Computed values

| Compound | Space group | System | Method | Remark | Result | measured |
|---|---|---|---|---|---|---|
| cubic Hg3PbS4 | Pm-3m | - | DFT (PBEsol) | - | average volume per atom 21.6 A^3/atom | - |
| Mg3ZnO4 | Pmmm | - | DFT (PBEsol) | - | a-axis lattice constant 2.993 Å; unit-cell edge length b 4.225 Å; lattice parameter c 5.974 Å | - |
| (0001)-oriented alpha-quartz GeO2 surface | - | thickness t = 13.3 Å | PBEsol+SOC | - | specific surface energy 0.61 J m-2 | - |
| (100)-oriented tetragonal PbSn4Se5 surface | I4/mmm | thickness t = 6.3 Å | r2SCAN+rVV10 | doubtful: it includes the strain energy of another functional's geometry | specific surface energy 0.64 J m-2 | - |
| GaN | - | (10-10) film, t ≈ 8 Å, outermost Ga atoms replaced with In | TPSS | - | electron affinity χ 4.32 eV | - |
| (11-20)-oriented wurtzite CuCl surface | P6_3mc | thickness t = 5.6 Å | DFT (PBEsol) | - | ionization potential (IP) 5.51 eV | - |
| trigonal Mn3Ti2NbP6 | P-31m | - | BLYP | doubtful: it includes the strain energy of another functional's geometry | mixing enthalpy with respect to P-3m1 MnTiP2 and P-3m1 MnNbP2 1.281 meV/atom | - |
| rhombohedral ordered In0.5Ga0.5P | R-3m | - | DFT (PBE) | - | theoretical E_g 0.00 eV | In0.5Ga0.5P (alloy, F-43m): band gap 1.9 eV (295 K) |
| tetragonal In3P2As | I-4m2 | - | DFT (r2SCAN) | - | modulus of rigidity (Hill average) 32.40 GPa; polycrystalline Young's modulus (Hill) 83.29 GPa; stiffness matrix element C11 115.2 GPa; stiffness matrix element C12 28.34 GPa; stiffness matrix element C13 50.59 GPa; stiffness matrix element C33 92.80 GPa | - |
| GaAs | P3m1 | Mn substituting for Ga, 1 in 18 | HSE03 | doubtful: the step to a band edge, which was taken from another method's bands, may not hold here | theoretical max. energy gap near E_F 0.472 eV; theoretical highest occupied to lowest unoccupied eigenvalue gap 0.000 eV | undoped GaAs (F-43m): band gap 1.43 eV (bulk) |
| (11-20)-oriented trigonal GeSiCSn surface | P3m1 | thickness t = 3.7 Å | DFT (PBE) | - | theoretical minimum direct band gap 0.759 eV | - |
| rhombohedral Ge3C | R3m | - | DFT (LDA) | - | density of states within about 0.2 eV of the Fermi energy 0.152 states/eV per atom; mean Fermi velocity ⟨v_F⟩ 4.463 10⁵ m/s | - |
| hexagonal NbSe2 | P6_3/mmc | sheet, 3L | PBE+D3(BJ) | - | E_vac − E_F 5.58 eV | NbSe2 (P63/mmc): work function 5.9 eV |
| TiO2 | Pnma | (001) surface, 13.5 Å film | SCAN | - | theoretical minimum direct band gap 3.090 eV | bulk TiO2 (anatase, I41/amd): smallest direct gap 3.5 eV |
| Li2Fe2CS | P4mm | neutral O interstitial, 24-atom cell, from the pure elements | r2SCAN+rVV10 | doubtful: it includes the strain energy of another functional's geometry | formation energy -0.36 eV | - |
| MgCdSSe | P3m1 | (11-20) surface, 12.5 Å film | MS2 | - | theoretical minimum direct band gap 2.267 eV | - |
| cubic BaTiO3 | Pm-3m | - | DFT (LDA) | doubtful | reciprocal of the direction-averaged inverse hole effective mass 1.080 m₀ | - |
| zinc-blende InP | F-43m | Hg substituting for In, 1 in 16 | PET-MAD-S 1.6+D3(BJ) (machine-learned potential) | - | energy of substitution 1.28 eV | - |
| RuNiGe2 | P21 | (001) surface, 9.5 Å film | revPBE | - | E_vac − E_F 4.19 eV | - |
| 1T-HfS2 | P-3m1 | sheet, 3L | HSE06@PBE | - | ionization potential (IP) 6.86 eV | - |
| (101)-oriented tetragonal KFe2As2 surface | I4/mmm | thickness t = 7.1 Å | DFT (PBE) | - | density of states within about 0.2 eV of the Fermi energy 0.736 states/eV per atom; spin polarization near E_F -51.57 %; maximum spin magnetic moment on a single atom 2.199 μB | - |
| double perovskite Cs2AgInBr6 | Fm-3m | - | DFT (PBEsol) | - | theoretical E_g 0.00 eV | optical gap 2.36 eV (powder, diffuse reflectance) |
| HgCdSe2 | P3m1 | (11-20) surface, 4.4 Å film | DFT (PBE) | - | specific surface energy 0.13 J m-2 | - |
| (10-11)-oriented AlB2-type MoB2 surface | - | thickness t = 4.1 Å | DFT (PBEsol) | - | density of states within about 0.2 eV of the Fermi energy 0.614 states/eV per atom | - |
| trigonal ordered Mg0.125Zn0.875O | P3m1 | - | DFT (PBEsol) | - | a-axis lattice constant 3.244 Å; lattice parameter c 20.82 Å | - |
| TiMoN2 | P-3m1 | (10-10) surface, 4.9 Å film | DFT (PBEsol) | - | specific surface energy 2.13 J m-2 | - |
| Zr2Au | I4/mmm | (100) surface, 9.9 Å film | DFT (PBE) | - | density of states within about 0.2 eV of the Fermi energy 1.006 states/eV per atom | - |
| (010)-oriented orthorhombic AlNbO4 surface | Pbcn | thickness t = 11.3 Å | revPBE | doubtful: it includes the strain energy of another functional's geometry | specific surface energy 0.94 J m-2 | - |
| In2Al2P3As | Amm2 | neutral In-on-Al antisite (next to 4 P), 32-atom cell | DFT (PBE) | - | average outward displacement of the defect's nearest neighbors 0.147 Å; largest displacement magnitude among host-lattice atoms 0.157 Å | - |
| triclinic Sn6S3SeTe2 | P-1 | neutral native S interstitial (S_i), 24-atom supercell | DFT (LDA) | - | theoretical highest occupied to lowest unoccupied eigenvalue gap 0.000 eV | - |
| monoclinic HfZrS3Te | Cm | sheet, 3L | DFT (r2SCAN) | doubtful: the gap is so narrow that the bands may be crossed or inverted | theoretical minimum direct band gap 0.219 eV | - |
| Sc3Cd | P63/mmc | (0001) surface, 10.4 Å film | DFT (PBEsol) | - | density of states within about 0.2 eV of the Fermi energy 1.857 states/eV per atom | - |